First-principles data

Q: What does r²SCAN give for Ti2ZrRuO8 in Immm?
A: The magnetic moment per atom is 0.2 μ_B/atom.

Q: What does GGA-PBEsol give for FePd in R-3m, rhombohedral?
A: The magnetic moment per atom is 1.6 μ_B/atom.
Experimentally, Fe0.5Pd0.5 (alloy, Fm-3m) has a saturation moment per atom of 1.604 μB.

Task: estimate the GGA-PBE result for LaNi4Pt in Cmmm, orthorhombic.
Answer: magnetic moment per atom 0.2 μ_B/atom

Q: What does LDA give for a (001)-oriented surface of KFeSe2 in C2/c, monoclinic (film 5.2 angstroms in thickness) (remark: not the ground state)?
A: The magnetic moment per atom is 0.7 μ_B/atom.

Q: What does GGA-PBE give for a (100)-oriented surface of FeCoNi in I4mm, tetragonal (film 6.2 angstroms in thickness)?
A: The magnetic moment per atom is 1.8 μ_B/atom.

Q: What does r²SCAN give for a (001)-oriented surface of alpha-Sr2CrO4 (film 6.4 angstroms in thickness)?
A: The magnetic moment per atom is 0.3 μ_B/atom.

Q: What does RPBE give for CoRh2Ir in Pmm2, orthorhombic?
A: The magnetic moment per atom is 0.7 μ_B/atom.

Task: estimate the GGA-PBEsol result for a (100)-oriented surface of Fe2PtPd in I4/mmm, tetragonal (film 3.8 angstroms in thickness).
Answer: magnetic moment per atom 1.7 μ_B/atom

Task: estimate the GGA-PBE result for NiHfO3 in R-3, rhombohedral.
Answer: magnetic moment per atom 0.4 μ_B/atom

Q: What does rev-vdW-DF2 give for a 2D form of NiP2SnSe6 in C2, monoclinic (thickness of 2 layers)?
A: The magnetic moment per atom is 0.2 μ_B/atom.

Q: What does GGA-PBEsol give for Mn3Ga in P-6m2, hexagonal?
A: The magnetic moment per atom is 0.3 μ_B/atom.
When Mn3Ga (D022, I4/mmm) is measured, the saturation moment per atom is 0.26 μB.

Task: estimate the r²SCAN result for a slab cut parallel to the (001) plane of Sr2VO4 (about 13 Å thick, with lead in place of the outermost strontium).
Answer: magnetic moment per atom 0.1 μ_B/atom

Q: What does GGA-PBE give for a (001)-oriented surface of FeB in Cmcm, orthorhombic (film 7.4 angstroms in thickness)?
A: The magnetic moment per atom is 0.7 μ_B/atom.

Q: What does RPBE give for a (11-20)-oriented surface of RhCo in P-6m2, hexagonal (film 8.0 angstroms in thickness)?
A: The magnetic moment per atom is 1.4 μ_B/atom.

Task: estimate the r²SCAN result for HfNbTi2O8 in Cmm2.
Answer: magnetic moment per atom 0.1 μ_B/atom

Task: estimate the LDA result for a (100)-oriented surface of LiMnPO4 in I-4, tetragonal (film 12.1 angstroms in thickness).
Answer: magnetic moment per atom 0.7 μ_B/atom

Q: What does GGA-PBEsol give for CrFe2 in P-3m1?
A: The magnetic moment per atom is 1.2 μ_B/atom.

Q: What does GGA-PBE give for MnCoBi2Sb2 in Pm, monoclinic?
A: The magnetic moment per atom is 0.4 μ_B/atom.

Task: estimate the LDA result for PdNi in R-3m, rhombohedral.
Answer: magnetic moment per atom 0.5 μ_B/atom

Q: What does GGA-PBE give for a (010)-oriented surface of CoNiF4 in Cmmm, orthorhombic (film 6.7 angstroms in thickness)?
A: The magnetic moment per atom is 0.8 μ_B/atom.

Task: estimate the r²SCAN result for PbFe2S3 in Cmcm, orthorhombic.
Answer: magnetic moment per atom 0.8 μ_B/atom

Task: estimate the GGA-PBE result for a (101)-oriented surface of L10 CoPt (film 10.9 angstroms in thickness).
Answer: magnetic moment per atom 1.1 μ_B/atom

Q: What does LDA give for a 2D form of ordered CrCl1.5Br1.5 in R3, rhombohedral (thickness of 2 layers)?
A: The magnetic moment per atom is 0.8 μ_B/atom.

Task: estimate the r²SCAN+rVV10 result for a sheet of CdI2-type FeBr2 in P-3m1 (2 layers).
Answer: magnetic moment per atom 1.3 μ_B/atom

Task: estimate the GGA-PBEsol result for MnFe2Ni in P4/mmm, tetragonal.
Answer: magnetic moment per atom 0.0 μ_B/atom

Q: What does LDA give for a slab cut parallel to the (001) plane of MnB (around 8 Å in thickness)?
A: The magnetic moment per atom is 0.7 μ_B/atom.

Q: What does GGA-PBE give for Fe3Co2 in R-3m?
A: The magnetic moment per atom is 2.2 μ_B/atom.

Task: estimate the GGA-PBE result for the (010) surface of CoAs in Pnma (7.0 Å film).
Answer: magnetic moment per atom 0.1 μ_B/atom

Q: What does GGA-PBE give for a (100)-oriented surface of LaCeO2Te in I4mm, tetragonal (film 4.1 angstroms in thickness)?
A: The magnetic moment per atom is 0.2 μ_B/atom.

Task: estimate the GGA-PBE result for a (11-20)-oriented surface of EuMnO2 in R-3m, rhombohedral (film 3.4 angstroms in thickness) (remark: not the ground state).
Answer: magnetic moment per atom 3.0 μ_B/atom

Task: estimate the GGA-PBE result for a 2D form of ordered Sn0.5Ge0.5CrTe3.
Answer: magnetic moment per atom 0.6 μ_B/atom

Q: What does GGA-PBEsol give for LiMnAs in P4/nmm, tetragonal (remark: not the ground state)?
A: The magnetic moment per atom is 0.5 μ_B/atom.